{"compound": "BeGeAsP", "space_group": "Cc, no. 9", "method": "HSE06 hybrid DFT", "calculated Eg [eV]": 1.37}
{"compound": "TaLa12Sb3O28", "space_group": "C2/m, no. 12", "method": "r2SCANh", "calculated Eg [eV]": 4.85}
{"compound": "Hf3SiO8", "space_group": "I-42m, no. 121", "method": "r2SCAN meta-GGA", "calculated Eg [eV]": 5.10}
{"compound": "LaHfSbO6", "space_group": "P312", "method": "DD-r2SCANH with spin-orbit coupling", "calculated Eg [eV]": 6.44}
{"compound": "ordered Mg0.25Zn0.75Te", "space_group": "Pmn21, no. 31", "method": "HSE06 hybrid DFT", "calculated Eg [eV]": 2.50, "measured": "Mg0.25Zn0.75Te (alloy, F-43m): band gap 2.4 eV (UV-vis-NIR transmittance)"}
{"compound": "Ti4SnN2", "space_group": "Cmcm", "method": "r2SCAN meta-GGA", "calculated Eg [eV]": 0.00}
{"compound": "Mn6TmGe6", "space_group": "P6/mmm, no. 191", "method": "r2SCAN meta-GGA", "remark": "4f levels left out", "calculated Eg [eV]": 0.00}
{"compound": "W4Ta3La7O30", "space_group": "P-1, no. 2", "method": "r2SCAN+rVV10", "calculated Eg [eV]": 3.86}
{"compound": "InBiSe3", "space_group": "R3m, no. 160", "method": "HSE06 hybrid DFT", "calculated Eg [eV]": 1.05, "measured": "InBiSe3 (alloy, R-3m): band gap 0.85 eV (film, optical)"}
{"compound": "Al2ZnGeN4", "space_group": "Pc, no. 7", "method": "HSE06 hybrid DFT", "calculated Eg [eV]": 4.28}
{"compound": "ordered GeTe0.5S0.5", "space_group": "P21/m, no. 11", "method": "HSE06 hybrid DFT", "calculated Eg [eV]": 0.86}
{"compound": "Al2MgPo4", "space_group": "I-4, no. 82", "method": "DD-r2SCANH with spin-orbit coupling", "calculated Eg [eV]": 1.28}
{"compound": "SnSrO3", "space_group": "R-3, no. 148", "method": "r2SCAN meta-GGA", "calculated Eg [eV]": 3.53, "measured": "SnSrO3 (orthorhombic perovskite, Pnma): band gap 4.27 eV (indirect)"}
{"compound": "YBi15Zr16O56", "space_group": "R-3m", "method": "HSE06 hybrid DFT", "calculated Eg [eV]": 4.01}
{"compound": "ordered ZnTe0.8Se0.2", "space_group": "I-4, no. 82", "method": "r2SCAN+rVV10", "calculated Eg [eV]": 1.77}
{"compound": "WMo31O48", "space_group": "R3", "method": "r2SCAN+U", "calculated Eg [eV]": 3.14}
{"compound": "Ir8As23S", "space_group": "Pm, no. 6", "method": "HSE06 hybrid DFT", "calculated Eg [eV]": 0.76}
{"compound": "Sr2Sc2Ge2O", "space_group": "I4/mmm", "method": "HSE06 hybrid DFT", "calculated Eg [eV]": 0.00}
{"compound": "Bi5NaO8", "space_group": "P-1, no. 2", "method": "HSE06 hybrid DFT", "calculated Eg [eV]": 3.63}
{"compound": "Bi2Si2O7", "space_group": "P21/c, no. 14", "method": "HSE06 hybrid DFT", "calculated Eg [eV]": 3.93}
{"compound": "Sm2Te3", "space_group": "Pnma, no. 62", "method": "r2SCAN meta-GGA", "remark": "4f levels left out", "calculated Eg [eV]": 0.22, "measured": "band gap 0.7 eV"}
{"compound": "CaMnSe2", "space_group": "R-3m", "method": "HSE06 hybrid DFT", "calculated Eg [eV]": 2.68}
{"compound": "Cs2Mo9Te10", "space_group": "R-3", "method": "r2SCAN meta-GGA", "calculated Eg [eV]": 0.00}
{"compound": "ZnHfO3", "space_group": "R3c", "method": "HSE06 hybrid DFT", "calculated Eg [eV]": 5.34}
{"compound": "Ga8Mg3Li", "space_group": "P3m1, no. 156", "method": "r2SCAN meta-GGA", "calculated Eg [eV]": 0.00}
{"compound": "Mo4AlMg3N8", "space_group": "P63/mmc, no. 194", "method": "HSE06 hybrid DFT", "calculated Eg [eV]": 0.00}
{"compound": "ZnSnN2", "space_group": "Pmc21", "method": "HSE06 hybrid DFT", "calculated Eg [eV]": 1.30}
{"compound": "C6O2F4", "space_group": "P21/c, no. 14", "method": "GW (G0W0@r2SCAN)", "calculated Eg [eV]": 4.37}
{"compound": "Na4OBr2", "space_group": "I4/mmm, no. 139", "method": "DD-RSH-CAM with spin-orbit coupling", "calculated Eg [eV]": 5.72}
{"compound": "Al17As15S48", "space_group": "Cm", "system": "no spin", "method": "optB86b-vdW", "calculated Eg [eV]": 1.06}
{"compound": "Sr3B2S6", "space_group": "C2/c, no. 15", "method": "G0W0 with spin-orbit coupling", "calculated Eg [eV]": 4.15}
{"compound": "Fe8MgLi16B7O32", "space_group": "P1, no. 1", "method": "HSE06 hybrid DFT", "calculated Eg [eV]": 1.66}